Bi2MgBa (#139) / r2SCAN+rVV10, from the optical spectrum / free-carrier plasma frequency ωp 3.47 eV
Pt2Nb (#71) / r2SCAN, from the Fermi surface / directionally averaged Drude plasma energy 6.33 eV
HfP2S6 (#43) / HSE06 / calculated lowest direct bandgap 3.36 eV
SnCaSr (#62) / G₀W₀@r2SCAN / calculated minimum direct G0W0 band gap without excitonic effects 0.81 eV
SnBa2S4 (#14), temperature: 300 / PBEsol / largest principal value of the PBEsol BTE lattice thermal conductivity tensor at 300 K 0.62 W/m-K / orientation-averaged κph at 300 K with all elements monoisotopic, from PBEsol Boltzmann transport 0.55 W/m-K / relative contribution of four-phonon processes to the scattering of heat-carrying modes at 300 K, from the Boltzmann transport equation with the PBEsol functional 12.6 % / MFP above which phonons contribute half of κL at 300 K from the Boltzmann transport equation with PBEsol 9.7 nm / a-axis lattice thermal conductivity at 300 K (BTE, PBEsol) 0.48 W/m-K / κph,b (300 K, PBEsol BTE) 0.54 W/m-K
Ag2BeSnTe4 (I-42m) / r2SCAN+rVV10 (remark: without scattering by electrons) / a-axis lattice thermal conductivity at 300 K (r2SCAN, phonon BTE) 2.19 W/m-K / κ_lat,b (300 K, BTE, r2SCAN) 2.19 W/m-K / κph ∥ c (300 K, BTE, r2SCAN) 1.49 W/m-K / isotopically pure average lattice thermal conductivity at 300 K (r2SCAN, BTE) 1.97 W/m-K / r2SCAN-BTE phonon thermal conductivity at 300 K, maximised over all directions 2.19 W/m-K
InCsI2 (#166), temperature: 600, bands: hse06, carriers: electrons, doping: 19 / AMSET without the carriers' screening of phonons (r2SCAN's bands fitted to HSE06's, with spin-orbit coupling) / AMSET thermopower at n = 10¹⁹ cm⁻³ and T = 600 K -309 uV/K / peak n-type thermoelectric power factor S²σ at 600 K from AMSET 1.1 μW/(cm K²) / peak n-type thermoelectric power factor S²σ at 600 K along the most favorable axis, from AMSET 1.5 μW/(cm K²) / n-type power factor anisotropy at 600 K (AMSET, best-axis peak over worst-axis value at the same doping) 10.3 / maximum figure of merit zT under electron doping at 600 K using an assumed lattice thermal conductivity 0.06
Ti8C5 (#166) / phonons alone in r2SCAN, at 300 K / electron MFP at 300 K (r²SCAN, incl. SOC correction if any) 9.5 nm / resistivity due to phonon scattering at 300 K, calculated with the r2SCAN functional and any correction for spin-orbit interaction 43.49 μΩ-cm
CaH2P2O7 (calcium acid pyrophosphate) (#15) / r2SCAN+rVV10 / density ρ 2.55 g/cc / energy above the convex hull of competing phases -3 meV/atom / E_coh 5.19 eV/atom
BiAg5O4 (#14) / HSE06 / mean atomic volume 17.1 Å³/atom [measured: volume 16.38 Å³/atom (diffraction)]
NbCa5N5 (#57) / r2SCAN / density ρ 3.38 g/cc / energy above the convex hull of competing phases -67 meV/atom / E_coh 4.98 eV/atom
BiIn2 (#194) / r2SCAN+rVV10, for the best-conducting or the mean polarisation / lowest plasmon energy for the electric field along the most conductive direction or averaged over directions 11.79 eV
Na2US3 (C2/m) / r2SCAN / density ρ 4.54 g/cc / energy above the convex hull of competing phases -68 meV/atom / E_coh 4.47 eV/atom / Fermi-level density of states 0.16 per eV per atom
Ni4KP2 (#166) / r2SCAN / mean atomic volume 15.2 Å³/atom
Ca3Ni4Sn4 (I-43m) / r2SCAN / rigidity modulus 29 GPa / Young's modulus 77 GPa
Bi3CuNd5(21-30) surface (#193) / r2SCAN+rVV10 / surface energy per unit area 1.05 J m-2